r2SCAN+D3(BJ) run on C10H18Br2N4S2Sn (space group P-1, No. 2) finished: lattice constant a = 6.922 Å, lattice constant b = 7.244 Å, lattice constant c = 8.656 Å, density = 2.166 g/cm³, mean distance to the nearest neighbour = 1.217 Å, shortest distance from C to its first shell of neighbours = 1.074 Å [lab value: a = 8.641, b = 7.236, c = 7.337 Å (293 K, X-ray diffraction, on the paper's own axes)]
DFT-r2SCAN run on CrInO2 (space group C2/m, No. 12), +0.75% biaxial strain parallel to (010) finished: lattice constant a = 5.189 Å, lattice constant b = 2.990 Å, lattice constant c = 6.806 Å, density = 6.457 g/cm³, mean distance to the nearest neighbour = 2.072 Å, shortest distance from In to its first shell of neighbours = 2.273 Å
DFT-HSE06 run on Mg8SeTe7 (space group Pmm2), +3% uniaxial strain along [010] finished: lattice constant a = 4.531 Å, lattice constant b = 9.333 Å, lattice constant c = 12.50 Å, density = 3.666 g/cm³, mean distance to the nearest neighbour = 2.752 Å, shortest distance from Se to its first shell of neighbours = 2.629 Å
DFT-PBEsol run on CrInBF6 (space group P1, No. 1), all spins aligned parallel finished: lattice constant a = 4.784 Å, lattice constant b = 5.601 Å, lattice constant c = 5.837 Å, density = 3.297 g/cm³, mean distance to the nearest neighbour = 1.665 Å
DFT-HSE06 run on lead borophosphate (PbBPO5) (space group P3121, No. 152), pressure: 1.5 GPa finished: lattice constant a = 6.903 Å, lattice constant c = 6.859 Å, density = 5.790 g/cm³, mean distance to the nearest neighbour = 1.612 Å, shortest distance from O to its first shell of neighbours = 1.437 Å, longest distance from O to its first shell of neighbours = 1.575 Å [lab value: PbBPO5 (P3121) at ambient pressure: a = 6.851, c = 6.821 Å (diffraction)]
DFT-r2SCAN run on Co5Ta3 (space group Cmmm, No. 65), under uniaxial strain of -2.4% in the [010] direction finished: lattice constant a = 6.944 Å, lattice constant b = 7.608 Å, lattice constant c = 3.882 Å, density = 13.56 g/cm³, mean distance to the nearest neighbour = 2.513 Å, shortest distance from Co to its first shell of neighbours = 2.488 Å
DFT-PBEsol run on KNp2Te6 (space group Immm) finished: lattice constant a = 4.205 Å, lattice constant b = 6.004 Å, lattice constant c = 23.02 Å, density = 7.307 g/cm³, mean distance to the nearest neighbour = 3.072 Å, shortest distance from Np to its first shell of neighbours = 3.054 Å
DFT-HSE06 run on Ba2Sc2O5 (space group Pbam), at 6 GPa finished: lattice constant a = 5.857 Å, lattice constant b = 11.59 Å, lattice constant c = 3.939 Å, density = 5.524 g/cm³, mean distance to the nearest neighbour = 2.143 Å, shortest distance from Ba to its first shell of neighbours = 2.642 Å